Computed values

compound	space group	case	functional	remark	volume [Å3/atom]	lab value
B7N5P2	I-4m2	at 5 GPa	PBEsol	-	7.2	-
Ti<sub>2</sub>VC<sub>3</sub>	#71	-	r2SCAN	-	9.7	-
PbFeAg2S4	No. 42	-	PBEsol	-	22.4	-
In4I2BrCl	Cm	-	PBEsol	-	37.6	-
Hf<sub>2</sub>CrIn	#123	-	r2SCAN+rVV10	-	18.7	-
Sn<sub>2</sub>HgZn<sub>3</sub>Te<sub>6</sub>	#156	-	PBEsol	-	33.2	-
W<sub>3</sub>TaSi<sub>8</sub>	#123	-	PBEsol	-	13.6	-
Ba2AgN	R3m	-	PET-OMat-S (machine-learned potential)	-	30.2	-
KNaHfF<sub>6</sub>	#149	-	r2SCAN+SOC	-	17.4	-
HgHfF<sub>6</sub>	#148	-	PET-MAD-S 1.6 (machine-learned potential)	doubtful: it relaxed to a cell whose proportions differ from the given one's by over 8%	16.3	-
Ga<sub>2</sub>Al<sub>5</sub>P<sub>4</sub>Sb<sub>3</sub>	#160	-	LDA	-	23.3	-
Mg<sub>5</sub>CdZn<sub>4</sub>Sn<sub>2</sub>	#139	+0.8% biaxial strain parallel to (001)	PET-OMat-S (machine-learned potential)	-	20.3	-
ZrPtSn	#189	-	SevenNet-0 (machine-learned potential)	doubtful: it relaxed to a cell whose proportions differ from the given one's by over 8%	20.1	-
AgNi3N	Pm-3m, No. 221	-1.5% (001) biaxial strain	TM	-	10.6	-
Ba<sub>3</sub>NiO<sub>4</sub>	#167	-	HSE06	-	18.4	-
CeC<sub>2</sub>	#139	-	SevenNet-0 (machine-learned potential)	-	15.0	volume 16.21 Å³/atom (diffraction)